First-principles data

- ordered PtSi₀.₅Ge₁.₅ [P3m1, no. 156]: DFT (r2SCAN) (remark: without LO-TO splitting) highest optical phonon frequency at Γ 409 cm^-1
- Li2ThSnSe4 [P2/m], -2% biaxial strain in the (001) plane: DFT (r2SCAN) (remark: without LO-TO splitting) highest optical phonon frequency at Γ 247 cm^-1
- ZrPd3 [I4/mmm]: DFT (r2SCAN) calculated electronic band gap 0.00 eV
- TaVCN [P-3m1]: DFT-PBEsol calculated electronic band gap 0.00 eV
- delafossite CuYO₂ [R3̄m, no. 166]: AM05 mean high-frequency relative permittivity 4.920, isotropically averaged refractive index n(λ → ∞) 2.218, double refraction (ne − no) -0.124
- V₃Ti₂CN₄ [P6̄m2, no. 187]: DFT-PBEsol N(E) within ~0.2 eV of EF 0.506 states/eV per atom, electron spin polarization in an energy window around EF 12.43 %, VRH shear modulus G 164.8 GPa, polycrystalline Young's modulus (Hill) 419.2 GPa, C11 550.0 GPa, C12 191.2 GPa
- AuBa₂O₂Cl [R3̄m, no. 166]: DFT (r2SCAN) lowest Γ-point phonon frequency excluding acoustic modes (imaginary reported as negative) 43.59 cm^-1, mean high-frequency relative permittivity 3.480, isotropically averaged refractive index n(λ → ∞) 1.865, double refraction (ne − no) -0.014
- Ta₂ZnN₄ [Fd3̄m, no. 227]: DFT-PBEsol K0 221 GPa
- ZnAgNiY [R3m, no. 160]: DFT-PBEsol C13 65.27 GPa, C33 98.50 GPa, C44 34.34 GPa, Hill-averaged Poisson ratio 0.340, polycrystalline longitudinal sound velocity 4.208 km/s, speed of sound (shear waves, polycrystal) 2.072 km/s
- PbGeSi₂O₈ [Immm, no. 71]: hybrid DFT (HSE06) E_form -1.86 eV/atom
- ScGd₃O [Pm3̄m, no. 221]: DFT-PBEsol (remark: not the ground state) lattice parameter a 4.827 Å, crystallographic density Dx 7.866 g/cm3, average nearest-neighbor distance 2.613 Å
- ordered Ge₀.₁₂₅Si₀.₈₇₅ [P4̄m2, no. 115], +4.5% equibiaxial strain in (001), other strain components zero: DFT-PBEsol strain energy per atom 49.34 meV per atom, average in-plane stress (tensile positive) 7.866 GPa
- Hg₃SnSe₂Te₂ [Fmm2, no. 42]: MACE-MPA-0 (machine-learned potential) (remark: without LO-TO splitting) highest optical phonon frequency at Γ 117 cm^-1
- Pb₇Pd₅ [I4mm, no. 107]: SevenNet-l3i5 (machine-learned potential) VRH shear modulus G 13.21 GPa, polycrystalline Young's modulus (Hill) 37.39 GPa, C11 97.05 GPa, C12 72.35 GPa, C13 59.75 GPa, C33 89.96 GPa
- NiB [Pnma, no. 62]: DFT-PBEsol E_form -0.30 eV/atom [experiment: NiB (Cmcm): formation enthalpy -46 kJ/mol (quoted from thermochemical reference data)]
- CuPt-type AgPd: DFT (r2SCAN) basal-plane ρλ 8.224 10⁻¹⁶ Ω m², product of resistivity and electron mean free path along the c direction 13.60 10⁻¹⁶ Ω m²
- 2H-MoTe₂, +2% [112̄0] uniaxial strain, lateral dimensions fixed: hybrid DFT (HSE06) calculated Eg (direct) 1.322 eV [experiment: unstrained MoTe2 (P63/mmc): smallest direct gap 1.06 eV (spectroscopic ellipsometry)]
- Rh₃Mo₂Mg [P4/mmm, no. 123]: DFT-PBEsol E_form -0.26 eV/atom
- ordered Ga₀.₂Al₀.₈As [I4̄, no. 82]: GFN1-xTB (tight binding) VRH shear modulus G 28.24 GPa, polycrystalline Young's modulus (Hill) 73.96 GPa, Hill-averaged Poisson ratio 0.310, Vickers hardness predicted by an empirical model 4.264 GPa, polycrystalline longitudinal sound velocity 4.971 km/s, speed of sound (shear waves, polycrystal) 2.610 km/s
- Y2RuSi2 [P4/mbm]: r²SCAN-L N(E) within ~0.2 eV of EF 0.500 states/eV per atom
- InZnScLu [I4/mmm, no. 139], -1.5% isotropic strain within the (110) plane: HISS+SOC N(E) within ~0.2 eV of EF 0.471 states/eV per atom, strain energy per atom 1.684 meV per atom, average in-plane stress (tensile positive) -1.023 GPa
- PbCa₂SrTe₂Se₂ [P2/m, no. 10]: r²SCAN-L (remark: doubtful) hole effective mass (harmonic mean over directions) 0.609 m_e
- Mg4Se7O [R3]: PBE0-1/3 calculated electronic band gap 3.43 eV
- CaRbCsCl₄ [I4mm, no. 107]: hybrid DFT (HSE06) calculated electronic band gap 6.31 eV
- Sn₂Zn₄CdMg₅ [I4/mmm, no. 139], +2.4% isotropic strain within the (001) plane: DFT (LDA) N(E) within ~0.4 eV of EF 0.350 states/eV per atom
- InGaAl2O6 [R3m]: DFT (r2SCAN) lowest Γ-point phonon frequency excluding acoustic modes (imaginary reported as negative) 100.4 cm^-1, mean high-frequency relative permittivity 3.585, isotropically averaged refractive index n(λ → ∞) 1.893, double refraction (ne − no) -0.038
- defect chalcopyrite Al₂CdTe₄ [I4̄, no. 82]: DFT (LDA) calculated electronic band gap 1.60 eV
- GaIn₃Mg₂O₈ [R3̄m, no. 166], -3.6% isotropic strain within the (112̄0) plane: DFT-PBEsol calculated electronic band gap 2.10 eV
- SnCd₂Se₄ [I4̄2m, no. 121]: TASK average electron effective mass 0.28 m_e
- Ga₂ZrLuLa [I4̄m2, no. 119], P = 8 GPa: DFT (r2SCAN) (remark: without LO-TO splitting) highest optical phonon frequency at Γ 250 cm^-1
- ZrHfN2 [Pmmn]: PET-MAD-S 1.6 (machine-learned potential) volume per atom 11.9 Å³/atom
- Hf₃S₂SeTe₃ [R3, no. 146], -3% isotropic strain within the (0001) plane: rVV10 lowest Γ-point phonon frequency excluding acoustic modes (imaginary reported as negative) 63.62 cm^-1